DFT results

## InAlPAs (P3m1)
DFT (PBEsol) results
volume: 24.0 Å³ per atom

## rock-salt PbSe (Fm-3m)
rSCAN results
volume: 29.2 Å³ per atom
experiment: volume 28.67 Å³/atom (298 K, diffraction)

## Fe2Pt3Ni (P2/m, No. 10)
EAM (force field) results
volume: 12.8 Å³ per atom

## GaAlO3 (Cm, No. 8)
DFT (PBEsol) results
volume: 10.0 Å³ per atom

## ordered ZnS0.5Se0.5 (R3m, No. 160)
DFT (PBEsol) results
volume: 20.7 Å³ per atom

## Sr2TiSnO6 (P4/mmm, No. 123)
DFT (PBE) results
volume: 13.1 Å³ per atom

## brucite (MgH2O2)
DFT-LDA results
volume: 7.6 Å³ per atom
experiment: volume 8.15 Å³/atom (diffraction)

## Bi2Sb2Se3TeS2 (Cm, No. 8)
SevenNet-l3i5+D3(BJ) (machine-learned potential) results
volume: 27.3 Å³ per atom